Calculated properties

When the gold gallium tin antimonide Au7GaSn2Sb2 (I4/mmm) is calculated with r2SCAN meta-GGA, the width of the hyperbolic frequency range is 0.00 eV and the average interband dielectric loss factor ε″ over the 800–2500 nm band is 42.
When AgMgPO4 (P-1) is calculated with r2SCAN meta-GGA, the ΔE(VB1–VB2) is 0.15 eV.
When RhZn2Ga intermetallic (P63/mmc) is calculated with r2SCAN meta-GGA, the L* (CIELAB colour) is 72, the a* is 5, the CIELAB yellow-blue coordinate b* is -3 and the C* is 6.
We ran r²SCAN+rVV10 on BaMg5Bi4 intermetallic (P-3m1) and found that its number of electrons in occupied 5p states per Ba atom is 6.0, its mean energy of the filled barium 5p states measured from the valence band edge is -13.84 eV, its number of electrons in occupied 6s states per Bi atom is 1.9, its mean energy of the filled bismuth 6s states measured from the valence band edge is -10.60 eV, its number of electrons in occupied 6p states per Bi atom is 4.9 and its mean energy of the filled bismuth 6p states measured from the valence band edge is -2.07 eV.
When the silver copper chloride Ag4CuCl8 (C2/m) is calculated with r²SCAN+rVV10, the site-projected magnetic moment of Cu is -0.50 Bohr magnetons.
We ran r²SCAN+rVV10 on BiLa4Sb2P (P2/m) and found that its average Bader volume per La atom is 24.2 Å3, its average Bader volume per Bi atom is 44.4 Å3, its average Bader volume per Sb atom is 44.4 Å3 and its average Bader volume per P atom is 37.0 Å3.
We ran HSE06 hybrid DFT on AlSbTe3 (P21/m) and found that its calculated minimum vertical gap between the valence and conduction bands is 0.35 eV, its calculated SOC-corrected band gap is 0.19 eV and its calculated minimum direct band gap with spin-orbit coupling is 0.29 eV.
We ran r2SCAN meta-GGA on the lutetium boride LuB4 (P4/mbm) and found that its width of the hyperbolic frequency range is 0.00 eV and its average interband dielectric loss factor ε″ over the 800–2500 nm band is 28.
We ran r2SCAN meta-GGA on the lanthanum aluminum silicide LaAlSi (I41md) and found that its ratio of absorption cross-section to particle volume for a small sphere suspended in water at wavelengths of 400 to 700 nm is 15 μm²/μm³ and its ratio of absorption cross-section to particle volume for a small sphere suspended in water at wavelengths of 700 to 1350 nm is 5.4 μm²/μm³.
We ran r2SCAN meta-GGA on Ta4Nb5Pd intermetallic (P4/mmm) and found that its ratio of absorption cross-section to particle volume for a small sphere suspended in water at wavelengths of 400 to 700 nm is 15 μm²/μm³ and its ratio of absorption cross-section to particle volume for a small sphere suspended in water at wavelengths of 700 to 1350 nm is 3.7 μm²/μm³.
We ran r²SCAN+rVV10 on C7H8Cu2N16 (P-1) and found that its number of electrons in occupied 1s states per H atom is 0.7 and its mean energy of the filled hydrogen 1s states measured from the valence band edge is -7.16 eV.
When NiTc2O8 (C2/m) is calculated with r²SCAN+U+rVV10, the effective hole mass parallel to a is 2.3 m0, the hole effective mass mh* normal to the (001) plane is 6.4 m0 and the effective mass of holes in the b direction is 8.9 m0.
We ran r²SCAN+rVV10 on SrLa4Te5 (C2/m) and found that its La–Te nearest-neighbor distance is 3.17 Å and its Sr–Te nearest-neighbor distance is 3.24 Å.
We ran r2SCAN meta-GGA on TaMgSrBaO6 (F-43m) and found that its volume is 13.3 Å^3/atom.
When NiTeO2 (P1) is calculated with HSE06 hybrid DFT, the calculated minimum vertical gap between the valence and conduction bands is 2.72 eV and the calculated SOC-corrected band gap is 2.42 eV.
When FrCuF3 (P4/mbm) is calculated with r2SCAN meta-GGA, the hole effective mass in the ab plane is 3.8 m0.
When Li (Fm-3m) is calculated with r2SCAN meta-GGA, the ħω_p is 6.89 eV, the rms band velocity at the Fermi level is 9.01 ×10⁵ m/s and the ρλ is 9.63 ×10⁻¹⁶ Ω m². Experimentally, Li (Im-3m) has a plasma energy of 6.4 eV (Drude fit to optical data).
When ZnSrAsO (P-3m1) is calculated with r2SCAN meta-GGA, the average Bader volume per Sr atom is 18.0 Å3, the average Bader volume per Zn atom is 15.0 Å3, the average Bader volume per As atom is 27.9 Å3 and the average Bader volume per O atom is 17.7 Å3.
When clathrate-II Na2RbGe17 is calculated with r2SCAN meta-GGA, the average Bader volume per Rb atom is 32.3 Å3, the average Bader volume per Na atom is 10.6 Å3 and the average Bader volume per Ge atom is 24.4 Å3.
We ran r2SCAN meta-GGA on the rhenium boride Re3B (Cmcm) and found that its density of states at the Fermi energy including spin-orbit interaction is 0.56 per eV per atom.
When Rb2O2F2 (P21/c) is calculated with HSE06 hybrid DFT, the calculated minimum vertical gap between the valence and conduction bands is 3.61 eV.
We ran r2SCAN meta-GGA on BaIrZn2 intermetallic (Cmcm) and found that its L* (CIELAB colour) is 78, its a* is 1, its CIELAB yellow-blue coordinate b* is 3 and its C* is 4.
We ran r²SCAN+U on the barium thulium cobalt oxide BaTm2CoO5 (Pnma) and found that its magnitude of the Co quadrupole coupling constant is 103 MHz and its maximum cobalt nuclear quadrupole resonance (NQR) frequency is 21.4 MHz.
We ran r2SCAN meta-GGA on Ta3Nb2V (C2/m) and found that its ρλ along the worst axis is 15.9 ×10⁻¹⁶ Ω m².